DFT results

formula, method, mean atomic volume [Å³/atom], measured
H-form P4O10, r²SCAN, 15.7, volume = 14.59 Å³/atom (diffraction)